At the r2SCAN+rVV10 level, TlTmS₂ (space group R3̄m) shows an upper limit of the phonon spectrum of 296 cm⁻¹, a highest long-wavelength LO phonon frequency ωLO of 296 cm⁻¹, a phonon band centre of 149 cm⁻¹, a Debye temperature from the mean lattice vibrational frequency of 286 K, a maximum phonon gap of 41 cm⁻¹ and a zero-point energy of 27.7 meV/atom.
At the r2SCAN+rVV10 level, Cs₂BeSe₂ (space group Cmmm) shows an upper limit of the phonon spectrum of 962 cm⁻¹, a highest long-wavelength LO phonon frequency ωLO of 962 cm⁻¹, a phonon band centre of 158 cm⁻¹, a Debye temperature from the mean lattice vibrational frequency of 302 K, a maximum phonon gap of 621 cm⁻¹ and a zero-point energy of 29.3 meV/atom.
According to r2SCAN+U, NdCu3Fe4O12 (space group Im-3) has an upper limit of the phonon spectrum of 633 cm⁻¹, a highest long-wavelength LO phonon frequency ωLO of 600 cm⁻¹, a phonon band centre of 362 cm⁻¹, a Debye temperature from the mean lattice vibrational frequency of 695 K, a maximum phonon gap of 12 cm⁻¹ and a zero-point energy of 67.4 meV/atom.
At the r²SCAN level, copper germanium sulfide (Cu₂GeS₃) (space group Imm2) (remark: may be too low, without LO-TO splitting) shows an upper limit of the phonon spectrum of 408 cm⁻¹.
According to r²SCAN, Rb₂SrP₂O₇ (space group C2/c) has an upper limit of the phonon spectrum of 1204 cm⁻¹, a highest long-wavelength LO phonon frequency ωLO of 1204 cm⁻¹, a phonon band centre of 412 cm⁻¹, a Debye temperature from the mean lattice vibrational frequency of 790 K, a maximum phonon gap of 156 cm⁻¹ and a zero-point energy of 76.6 meV/atom.
At the r2SCAN+U+rVV10 level, TlMo₂O₂Cl₇ (space group Pmmn) shows an upper limit of the phonon spectrum of 1051 cm⁻¹, a highest long-wavelength LO phonon frequency ωLO of 1051 cm⁻¹, a phonon band centre of 217 cm⁻¹, a Debye temperature from the mean lattice vibrational frequency of 417 K, a maximum phonon gap of 631 cm⁻¹ and a zero-point energy of 40.4 meV/atom.
At the r2SCAN+rVV10 level, antifluorite rubidium sulphide shows an upper limit of the phonon spectrum of 212 cm⁻¹, a highest long-wavelength LO phonon frequency ωLO of 212 cm⁻¹, a phonon band centre of 100 cm⁻¹, a Debye temperature from the mean lattice vibrational frequency of 192 K, a maximum phonon gap of 45 cm⁻¹ and a zero-point energy of 18.6 meV/atom.
According to r²SCAN, Tm₆ReO₁₂ (space group R3̄) has an upper limit of the phonon spectrum of 783 cm⁻¹, a phonon band centre of 327 cm⁻¹, a Debye temperature from the mean lattice vibrational frequency of 628 K, a maximum phonon gap of 63 cm⁻¹, a zero-point energy of 60.8 meV/atom and a cV(298 K) of 0.269 J g⁻¹ K⁻¹.
At the r²SCAN level, BaSrSiO₄ (space group P2₁2₁2₁) shows an upper limit of the phonon spectrum of 1005 cm⁻¹, a highest long-wavelength LO phonon frequency ωLO of 1005 cm⁻¹, a phonon band centre of 363 cm⁻¹, a Debye temperature from the mean lattice vibrational frequency of 696 K, a maximum phonon gap of 291 cm⁻¹ and a zero-point energy of 67.5 meV/atom.
According to r²SCAN, NaZnAs (space group P4/nmm) has an upper limit of the phonon spectrum of 241 cm⁻¹, a highest long-wavelength LO phonon frequency ωLO of 237 cm⁻¹, a phonon band centre of 140 cm⁻¹, a Debye temperature from the mean lattice vibrational frequency of 268 K, a maximum phonon gap of 0 cm⁻¹ and a zero-point energy of 26.0 meV/atom.
At the r2SCAN+rVV10 level, nickel thiophosphate (NiPS₃) (space group R3̄) shows an upper limit of the phonon spectrum of 593 cm⁻¹, a highest long-wavelength LO phonon frequency ωLO of 593 cm⁻¹, a phonon band centre of 270 cm⁻¹, a Debye temperature from the mean lattice vibrational frequency of 519 K, a maximum phonon gap of 110 cm⁻¹ and a zero-point energy of 50.3 meV/atom. In the lab, NiPS3 (layered van der Waals honeycomb, C2/m) shows a Debye temperature of 210 K (single crystal, calorimetric, specific heat).
At the r2SCAN+U level, Mn₂Ge₃O₈ (space group C2/m) shows an upper limit of the phonon spectrum of 751 cm⁻¹, a highest long-wavelength LO phonon frequency ωLO of 735 cm⁻¹, a phonon band centre of 397 cm⁻¹, a Debye temperature from the mean lattice vibrational frequency of 761 K, a maximum phonon gap of 0 cm⁻¹ and a zero-point energy of 73.8 meV/atom.
According to r2SCAN+U, Sr2CoUO6 (space group P21/c) has an upper limit of the phonon spectrum of 727 cm⁻¹, a phonon band centre of 280 cm⁻¹, a Debye temperature from the mean lattice vibrational frequency of 536 K, a maximum phonon gap of 45 cm⁻¹, a zero-point energy of 52.0 meV/atom and a cV(298 K) of 0.368 J g⁻¹ K⁻¹.
According to r2SCAN+rVV10, Ba₂Cu₂Te₂S (space group C2/m) has an upper limit of the phonon spectrum of 278 cm⁻¹, a highest long-wavelength LO phonon frequency ωLO of 278 cm⁻¹, a phonon band centre of 110 cm⁻¹, a Debye temperature from the mean lattice vibrational frequency of 211 K, a maximum phonon gap of 66 cm⁻¹ and a zero-point energy of 20.5 meV/atom.
At the r2SCAN+U level, α-sodium cobalt oxide shows an upper limit of the phonon spectrum of 680 cm⁻¹, a highest long-wavelength LO phonon frequency ωLO of 680 cm⁻¹, a phonon band centre of 404 cm⁻¹, a Debye temperature from the mean lattice vibrational frequency of 775 K, a maximum phonon gap of 32 cm⁻¹ and a zero-point energy of 75.1 meV/atom.
At the r²SCAN level, thulium tantalate (TmTaO₄) (space group P2/c) shows an upper limit of the phonon spectrum of 836 cm⁻¹, a highest long-wavelength LO phonon frequency ωLO of 834 cm⁻¹, a phonon band centre of 365 cm⁻¹, a Debye temperature from the mean lattice vibrational frequency of 700 K, a maximum phonon gap of 0 cm⁻¹ and a zero-point energy of 67.9 meV/atom.